Calculated properties

[PET-MAD-S 1.6 (machine-learned potential)] zinc-blende GaBi: volume per atom = 32.1 Å^3/atom
[HSE] YSc2InN [P4/mmm]: DOS near EF (about ±0.2 eV) = 0.404 states/eV per atom
[rev-vdW-DF2] ordered Ti₀.₅Hf₀.₅B [#38]: calculated Eg = 0.00 eV
[HSE] B₄P₂AsSb [#25], at 15 GPa: calculated Eg = 1.23 eV
[GGA-PBEsol] SrCdAgSn₂ [#119]: volume per atom = 25.9 Å^3/atom
[vdW-DF3-opt2] CaTe [Pm-3m]: volume per atom = 29.3 Å^3/atom; vs experiment: CaTe (Fm-3m): volume 31.93 Å³/atom (diffraction)
[HSE] Na₂Ga₂TeSe₃ [#5]: formation energy = -0.91 eV per atom
[PET-OMAD-S (machine-learned potential)] HfS₂ [#60]: highest phonon frequency at q = 0 for the cell used in the calculation = 404.1 cm^-1
[PET-OMat-S (machine-learned potential)] MgSnO₃ [#11], -1.6% uniaxial strain along [010]: volume per atom = 13.5 Å^3/atom
[GGA-PBEsol] In₃B₂As₄Sb [#160] (remark: doubtful): DOS near EF (about ±0.2 eV) = 0.099 states/eV per atom
[GGA-PBEsol] In3GaAl2P6 [P-4m2]: compression modulus = 76 GPa
[GGA-PBEsol] YLuPAsO₈ [#119], on the lattice of YLuVAsO8 (remark: without LO-TO splitting): highest-frequency Γ mode without LO–TO splitting = 990 cm^-1
[r²SCAN] PdSi₂ [#225]: DOS near EF (about ±0.4 eV) = 0.270 states/eV per atom
[vdW-DF3-opt1] Ta₃Tl [#123], at 1.5 GPa (remark: without LO-TO splitting): highest-frequency Γ mode without LO–TO splitting = 183 cm^-1
[PBEsol+DMFT] TaTiW [#74], on the lattice of ZrTiW: maximum dynamically screened moment of a d shell in the paramagnetic state = 0.124 μ_B, instantaneous d-shell moment (maximum over sites) = 1.600 μ_B, quasiparticle mass enhancement factor m*/mb = 1.072
[MACE-MPA-0 (machine-learned potential)] CdRhNiPb [F-43m]: min. optical phonon freq. at Γ (imag. as negative) = 93.17 cm^-1
[PBE0] SrCaNCl [#164]: calculated lowest direct band-gap energy E_dir = 3.900 eV
[r2SCAN+D3(BJ)-ATM] Nb₃VO₁₀ [#6] (remark: doubtful): harmonic mean of the directional hole effective masses = 7.189 mₑ
[r²SCAN] MoAlB₄ [#191], -2.4% uniaxial strain along [1-100]: DOS near EF (about ±0.2 eV) = 0.349 states/eV per atom, ΔE vs. the undeformed cell = 8.695 meV per atom, uniaxial normal stress (compression negative) = -13.69 GPa
[PET-OMAD-S (machine-learned potential)] HfZr₂Ti₃Nb₃Ga₃ [#35]: volume per atom = 17.5 Å^3/atom
[r²SCAN] Al₃P₂N [#115]: volume per atom = 16.4 Å^3/atom
[HISS] LaAgTe₂ [#19]: calculated Eg = 1.85 eV
[BLYP] LiAg₂SO₄F [#111]: calculated Eg = 1.24 eV
[PET-OMAD-S (machine-learned potential)] VZr₂CN₂ [#44]: min. optical phonon freq. at Γ (imag. as negative) = 176.5 cm^-1